{"formula": "betaII-MnLi2SiO4", "xc": "r²SCAN", "V/N [A^3/atom]": 10.4, "experiment": "volume 10.52 Å³/atom (295 K, diffraction)"}
{"formula": "tetragonal MnNaN2", "sg": "No. 122", "xc": "r²SCAN", "transport spin polarization for the optimal current direction [%]": 0.0, "largest altermagnetic splitting between spin-up and spin-down bands [eV]": 0.00, "average altermagnetic (AM) splitting of opposite-spin bands [eV]": 0.000, "energy gain of the most stable altermagnetic configuration over the lowest non-altermagnetic one [meV per magnetic atom]": -113.3}
{"formula": "LaLu3O6", "sg": "Pmc21", "xc": "HSE06", "calculated Eg (direct) [eV]": 5.99}
{"formula": "tetragonal IrEu2H5", "sg": "No. 107", "xc": "r²SCAN", "net magnetic moment μ [μ_B/atom]": 1.75}
{"formula": "cubic InAu2Nd", "sg": "No. 225", "xc": "r2SCAN+rVV10", "remark": "4f moments left out", "net magnetic moment μ [μ_B/atom]": 0.00}
{"formula": "stannite CoCu2GeS4", "xc": "PBE", "formation energy per atom [eV per atom]": -0.32}
{"formula": "hexagonal RuB", "sg": "No. 194", "case": "(11-21) slab", "xc": "r²SCAN", "surface energy σ [J m⁻²]": 2.76}
{"formula": "Pa2U", "sg": "P63/mmc", "xc": "PBE", "V/N [A^3/atom]": 23.2}